How well do first-principles methods describe tetragonal CuRh2O4?

### Volume
| source | value | notes |
|---|---|---|
| r2SCAN+U | 10.92 Å³/atom | calculated |
| HSE06 | 10.74 Å³/atom | calculated |
| r2SCAN | 10.88 Å³/atom | calculated |
| r2SCANh | 10.71 Å³/atom | calculated |
| measured | 10.76 Å³/atom | 295 K, diffraction |

### Lattice constant a
| source | value | notes |
|---|---|---|
| r2SCAN | 6.016 Å | calculated |
| measured | 6.176 Å | 295 K, diffraction |
| measured | 6.177 Å | tetragonally distorted spinel, 300 K, neutron powder diffraction |
| measured | 6.173 Å | tetragonally distorted spinel, 300 K, powder X-ray diffraction |

### Curie-Weiss temperature
| source | value | notes |
|---|---|---|
| r2SCAN | 113 K | calculated |
| measured | -70 K | tetragonally distorted spinel |

### Lattice constant c
| source | value | notes |
|---|---|---|
| r2SCAN | 8.503 Å | calculated |
| measured | 7.902 Å | tetragonally distorted spinel, 300 K, neutron powder diffraction |
| measured | 7.897 Å | tetragonally distorted spinel, 300 K, powder X-ray diffraction |
| measured | 7.901 Å | 295 K, diffraction |